DFT results

the Hubbard-I limit (on PBEsol, with multiplets scaled to measurement) gives the Sm-Mg-Rh compound Sm₂MgRh₂ [Immm] a height of the empty 4f level above the Fermi level of 1.20 eV and a valence of the lanthanide in the Hubbard-I limit of 3.